vdW-DF-cx, Reuss's bound, as under hydrostatic pressure run on alpha-germanium monotelluride finished: bulk modulus = 40 GPa [measured: bulk modulus 36.7 GPa (resonant ultrasound spectroscopy at room temperature)]
r2SCAN with HSE06 band edges run on Ba2CaWO6 (barium calcium tungstate) (I4/m, tetragonal), lanthanum on the barium site, in the growth regime where the defect forms most readily (remark: further charges may be stable) finished: formation energy with Fermi level in mid gap = -0.86 eV
r²SCAN run on MoTaLa2N5 (P21, monoclinic) finished: elastic constant (C11) = 136 GPa, elastic constant (C12) = 42.2 GPa
r²SCAN run on CoLa2BaS5 (I4/mcm, tetragonal) finished: hole mass (in the ab plane) = 2.0 m_e, hole mass (along c) = 2.0 m_e